DFT results

crystal; symmetry; system; measured; method; remark; theoretical direct band gap [eV]
half-Heusler HfPdSn; F4̄3m; -2.4% biaxial strain in the (111) plane; -; HSE06; -; 1.581
orthorhombic SrCd₂O₃; Immm; on the lattice of SrZn2O3; -; LDA (VWN); doubtful: the gap is so narrow that the bands may be crossed or inverted; 1.191
Ag3AlGa2O6; C2/m; -; -; GW (G0W0@r2SCAN); -; 2.536
cubic Mg₃NSb; Pm3̄m; -; Mg3NSb (Pm-3m): smallest direct gap 1.3 eV (film, 295 K, optical absorption onset); LDA; -; 0.968